SrCu2SiS4 (space group I-42m), +1.2% (001) biaxial strain
functional: r2SCAN+D3(BJ)-ATM
mean atomic volume: 19.5 Å3/atom

ZrRh2Ga (space group I4/mmm)
functional: vdW-DF-C09
mean atomic volume: 15.4 Å3/atom

MgAuZn2Se4 (space group I-42m)
functional: WC
mean atomic volume: 23.9 Å3/atom

CsLi2F3 (space group I4/mmm)
functional: PET-MAD-S 1.6+D3(BJ) (machine-learned potential)
mean atomic volume: 13.2 Å3/atom

LiNbO3-type ZnSnO3 (space group R3c), +3% uniaxial strain along [1-100]
functional: r²SCAN
mean atomic volume: 11.4 Å3/atom

AgPt (space group P4/nmm), periodic 2/2 multilayer
functional: MS-B86bl
mean atomic volume: 15.9 Å3/atom

Zr3CdC (space group Pm-3m)
functional: HSE03
mean atomic volume: 18.9 Å3/atom

AgAuCuSbTe4 (space group P222)
functional: HSE
mean atomic volume: 27.2 Å3/atom

Ti4GaSi (space group I422)
functional: HSEsol+SOC
mean atomic volume: 15.5 Å3/atom

BaZn4La (space group F-43m)
functional: AM05
mean atomic volume: 21.8 Å3/atom

Pd8Zn (space group I4/mmm)
functional: GGA-PBEsol
mean atomic volume: 14.4 Å3/atom

barium orthovanadate (Ba3V2O8) (space group R-3m), -0.5% (0001) biaxial strain
functional: HSE
mean atomic volume: 15.8 Å3/atom
lab value: unstrained Ba3V2O8 (R-3m): volume 15.88 Å³/atom (diffraction)

Ba2Ru4Ge2AsP (space group Amm2)
functional: HSE
mean atomic volume: 20.6 Å3/atom

ordered Sn0.5Ge0.5 (space group P-3m1), +0.8% (0001) biaxial strain
functional: GGA-PBEsol
mean atomic volume: 29.1 Å3/atom

T′-phase lanthanum cuprate
functional: PET-OMAD-S (machine-learned potential)
mean atomic volume: 14.2 Å3/atom
lab value: La2CuO4 (Cmce): volume 13.58 Å³/atom (diffraction)

MgTi3N (space group Pm-3m)
functional: mBEEF
mean atomic volume: 14.4 Å3/atom

Mg2ZnBN3 (space group P6_3/mmc)
functional: LDA
mean atomic volume: 11.9 Å3/atom

HfNbSi2C4 (space group P3m1), -1.5% (0001) biaxial strain
functional: GGA-PBEsol
mean atomic volume: 12.3 Å3/atom

Ca3CoC4 (space group C2/m), -0.5% (100) biaxial strain
functional: PET-OMat-S (machine-learned potential)
remark: doubtful: it relaxed to a cell whose proportions differ from the given one's by over 8%
mean atomic volume: 15.4 Å3/atom

K2NaAsBr2Cl4 (space group I4/mmm)
functional: GGA-PBEsol
mean atomic volume: 28.8 Å3/atom

MgAu4Sn (space group F-43m)
functional: MACE-MPA-0 (machine-learned potential)
mean atomic volume: 20.7 Å3/atom

K2NaNbO8 (space group I-42m)
functional: optB88-vdW+U
mean atomic volume: 14.0 Å3/atom

Mn2GaB6 (space group R-3m)
functional: HSE
mean atomic volume: 9.1 Å3/atom

Ga2SnSi3O11 (space group P1)
functional: r2SCAN+D3(BJ)
mean atomic volume: 13.5 Å3/atom